r2SCAN+D3(BJ) gives Ga4TeSe3 [P3m1] (+1% uniaxial strain along [0001], other dimensions held) a theoretical band gap of 0.9 eV.

WC predicts that Li<sub>4</sub>Sr [P6<sub>3</sub>/mmc] (+1.2% uniaxial strain along [0001]) has a theoretical band gap of 0.0 eV.

HSE06@PBE predicts that In<sub>2</sub>AlN<sub>3</sub> [P-3m1] (at 2 GPa) has a theoretical band gap of 2.0 eV.

HSE06@PBE gives 2H-WSe2 [P63/mmc] (at 1.5 GPa) a theoretical band gap of 1.2 eV. As measured, WSe2 (layer-type, P63/mmc) at ambient pressure has a band gap of 1.2 eV.

DFT-PBE predicts that PbAl<sub>2</sub>SnO<sub>6</sub> [P-3m1] has a theoretical band gap of 0.0 eV.

GLLB-SC gives NaTlSb<sub>2</sub>Se<sub>4</sub> [C2/m] (+1% uniaxial strain along [001]) a theoretical band gap of 0.6 eV.

DFT-PBEsol gives W3MoO12 [Pmm2] (+3% uniaxial strain along [001], other dimensions held) a theoretical band gap of 0.3 eV.

DFT-PBEsol gives ordered SnGe<sub>0.5</sub>Si<sub>1.5</sub>N<sub>4</sub> [Pm] (+2.4% biaxial strain in the (001) plane) a theoretical band gap of 1.8 eV.

GW (G0W0 from PBE) predicts that ordered Mg<sub>0.5</sub>Zn<sub>0.5</sub>O [P3m1] has a theoretical band gap of 3.6 eV. Experiment gives Mg0.5Zn0.5O (alloy) a band gap of 4.5 eV (film, metastable solid solution).

DFT-PBE gives PtNi<sub>3</sub>Ge<sub>2</sub>Si<sub>2</sub> [Pm] (+1.5% biaxial strain in the (100) plane) a theoretical band gap of 0.0 eV.

DFT-r2SCAN predicts that ordered Al<sub>0.125</sub>In<sub>0.125</sub>Ga<sub>0.75</sub>Sb [F-43m] (+2% biaxial strain in the (110) plane) (remark: doubtful: the gap is so narrow that the bands may be crossed or inverted) has a theoretical band gap of 0.0 eV.

HSE06@PBE gives InGa<sub>5</sub>N<sub>6</sub> [Cm] (-1.5% biaxial strain in the (001) plane) a theoretical band gap of 2.5 eV.

DFT-HSE06 gives Ba3PbMn4O12 [P-3m1] (remark: not the ground state) a theoretical band gap of 1.9 eV.

DFT-HSE06 predicts that ordered Sn<sub>0.5</sub>Ge<sub>0.5</sub>Te [R-3m] has a theoretical band gap of 0.3 eV.

DFT-PBEsol gives SrMg [Pm-3m] (on the lattice of SrCd) a theoretical band gap of 0.0 eV.

HSE06@PBE gives AsTaO<sub>4</sub> [Cmmm] (at 3 GPa) a theoretical band gap of 1.7 eV.

HSE06@PBE gives ilmenite-type LiNbO3 [R-3] (at 4 GPa) a theoretical band gap of 5.8 eV. In experiments on LiNbO3 (R3c) at ambient pressure, the optical gap is 3.81 eV (optical absorption).

DFT-PBEsol predicts that W2SSe3 [Pmn21] has a theoretical band gap of 0.9 eV.

HSE03 gives ZrTi3O8 [P2] (+0.8% uniaxial strain along [001]) a theoretical band gap of 4.1 eV.

HSE06@PBE gives Hf<sub>2</sub>ZrO<sub>6</sub> [P-3m1] (at 15 GPa) a theoretical band gap of 5.7 eV.

RPBE predicts that AgCu<sub>2</sub>Sn [F-43m] has a theoretical band gap of 0.0 eV.

DFT-r2SCAN gives GaVTe<sub>4</sub> [P-6m2] a theoretical band gap of 0.0 eV.

HSE06@PBE gives LuNbO<sub>4</sub> [P-4m2] a theoretical band gap of 3.9 eV.

PBE0@PBE predicts that SiO2 [P6222] (+3% biaxial strain in the (0001) plane, other dimensions held) has a theoretical band gap of 7.9 eV. Experiment gives unstrained SiO2 (amorphous, fused silica) a band gap of 9.0 eV (298 K).

DFT-HSE06 predicts that zinc-blende Si<sub>0.5</sub>Ge<sub>0.5</sub> has a theoretical band gap of 1.1 eV. Experiment gives Si0.5Ge0.5 (alloy, amorphous) an optical gap of 1.45 eV (film, hydrogenated a-Si,Ge:H, about 50 at.% Ge, glow discharge, Tauc plot).

DFT-r2SCAN predicts that ordered TiTa<sub>0.5</sub>Nb<sub>0.5</sub>Al<sub>6</sub> [Pmmm] (+1% uniaxial strain along [100]) has a theoretical band gap of 0.0 eV.

AM05 predicts that ordered Al<sub>0.25</sub>In<sub>0.25</sub>Ga<sub>0.5</sub>Sb [P-4m2] (-1.5% biaxial strain in the (100) plane, other dimensions held) has a theoretical band gap of 0.2 eV.

RPBE predicts that ReRu [P3m1] has a theoretical band gap of 0.0 eV.

HSE03 gives vacancy-ordered double perovskite Cs2PtCl6 [Fm-3m] a theoretical band gap of 3.2 eV. As measured, Cs2PtCl6 (Fm-3m) has an optical gap of 2.16 eV (powder).

PBE+D3(BJ) predicts that ordered MoS<sub>1.5</sub>Se<sub>0.5</sub> [P3m1] has a theoretical band gap of 0.7 eV. Experimentally, MoS1.5Se0.5 (alloy, P63/mmc) has an optical gap of 1.79 eV (1 layer, photoluminescence).

DFT (LDA) predicts that GeS [R3m] (-2% biaxial strain in the (0001) plane) has a theoretical band gap of 0.4 eV. In the lab, unstrained GeS (Pnma) shows a band gap of 1.59 eV (single crystal, room-temperature absorption).

HSE03 gives ZrSn<sub>3</sub>S<sub>3</sub>Se<sub>5</sub> [P3m1] (on the lattice of TiSn3S3Se5) a theoretical band gap of 0.8 eV.